At the r²SCAN level, SrIrO3 in Cmcm shows a shear modulus of 84.1 GPa, a Young's modulus of 217 GPa, a Poisson ratio of 0.29, a density of 8.86 g/cm³, a hydrostatic bulk modulus of 169 GPa and a universal anisotropy index of 0.60. In the lab, SrIrO3 (Pnma) shows a bulk modulus of 187.1 GPa.
According to r2SCAN+rVV10, ThTe3 in P21/m has a shear modulus of 14.7 GPa, a Young's modulus of 37.4 GPa, a Poisson ratio of 0.27, a density of 7.15 g/cm³, a hydrostatic bulk modulus of 25.5 GPa and a universal anisotropy index of 1.0. When it is measured, the density is 7.4 g/cm³ (ZrSe3 type, monoclinic, measured density, direct density measurement).
At the r²SCAN level, Hf2Nb3Ge4 in Pnma shows a shear modulus of 94.2 GPa, a Young's modulus of 238 GPa, a Poisson ratio of 0.27, a density of 9.87 g/cm³, a hydrostatic bulk modulus of 169 GPa and a universal anisotropy index of 0.04.
According to r²SCAN, rhodium orthovanadate in Cmcm has a shear modulus of 55.8 GPa, a Young's modulus of 143 GPa, a Poisson ratio of 0.28, a density of 5.02 g/cm³, a hydrostatic bulk modulus of 101 GPa and a universal anisotropy index of 0.48.